Simulation summary

compound & symmetry & case & experimental value & method & remark & result \\
\hline
Mg2SnZn3S3Se3 & P31m & - & - & DFT-HSE06 & doubtful: the step to a band edge, which was taken from another method's bands, may not hold here & theoretical max. energy gap near EF 1.732 eV; theoretical energy gap between occupied and unoccupied states 1.732 eV \\
AlAsN₂O & No. 9 & - & - & DFT-PBEsol & - & theoretical max. energy gap near EF 3.207 eV; theoretical energy gap between occupied and unoccupied states 3.207 eV \\
MgZn₂S₃ & No. 156 & under +1% of biaxial strain in the (0001) plane ({111} on the underlying cubic axes) & - & PBE+D3(BJ) & - & theoretical max. energy gap near EF 2.481 eV; theoretical energy gap between occupied and unoccupied states 2.481 eV \\
Ta₂O₅ & No. 55 & neutral O-site vacancy (V_O) (site 1 of 3), 28-atom cell & undoped Ta2O5 (phase not stated): band gap 4.0 eV & HSE06@PBE & - & theoretical max. energy gap near EF 3.583 eV; theoretical energy gap between occupied and unoccupied states 1.108 eV \\
ordered BaZr₀.₅Ti₀.₅O₃ & No. 225 & neutral O-site vacancy (V_O), 40-atom cell & undoped BaZr0.5Ti0.5O3 (alloy, Pm-3m): band gap 3.3 eV (diffuse reflectance) & DFT-HSE06 & - & theoretical max. energy gap near EF 2.153 eV; theoretical energy gap between occupied and unoccupied states 0.000 eV; total spin magnetic moment of the cell 2 μB; largest atomic spin magnetic moment 0.167 μB \\
Sb2SeTe2 & R3m & - & Sb2SeTe2 (R-3m): band gap 0.34 eV (296 K, optical transmission) & DFT-HSE06 & - & theoretical max. energy gap near EF 0.455 eV; theoretical energy gap between occupied and unoccupied states 0.455 eV \\
ordered In₀.₅Ga₀.₅N & No. 26 & neutral N-site vacancy (V_N) (site 2 of 2), 32-atom cell & In0.5Ga0.5N (alloy, wurtzite, P63mc): band gap 1.75 eV (film, 295 K, optical absorption) & PBE+D3 & - & theoretical max. energy gap near EF 1.494 eV; theoretical energy gap between occupied and unoccupied states 0.000 eV \\
stannite Cu₂CdSnS₄ & - & substitutional Se on the S site (Se_S), 1 in 16 & undoped Cu2CdSnS4 (I-42m): band gap 1.41 eV & DFT-PBE & - & theoretical max. energy gap near EF 0.588 eV; theoretical energy gap between occupied and unoccupied states 0.000 eV \\
ordered Cd₀.₅Zn₀.₅As₂ & No. 22 & substitutional Ge on the As site (Ge_As), 1 in 16 & - & DFT-r2SCAN & - & theoretical max. energy gap near EF 0.568 eV; theoretical energy gap between occupied and unoccupied states 0.000 eV \\
ordered Cd₀.₄Zn₀.₆S & No. 8 & neutral Zn-site vacancy (V_Zn) (site 2 of 3), 30-atom cell & - & DFT-PBE & doubtful: the moment doesn't fit the electron count, so bands are partly filled on this k-mesh & theoretical max. energy gap near EF 1.288 eV; theoretical energy gap between occupied and unoccupied states 0.000 eV \\
ordered Sn₀.₇₅Ge₀.₂₅O₂ & No. 10 & - & - & revPBE+D3(BJ) & - & theoretical max. energy gap near EF 0.547 eV; theoretical energy gap between occupied and unoccupied states 0.547 eV \\
ordered Ga₀.₅Al₀.₅B₂N₃ & No. 156 & neutral N-site vacancy (V_N) (site 3 of 6), 48-atom cell & - & HSE06@PBE & - & theoretical max. energy gap near EF 1.581 eV; theoretical energy gap between occupied and unoccupied states 0.694 eV; total spin magnetic moment of the cell 0.998 μB; largest atomic spin magnetic moment 0.079 μB \\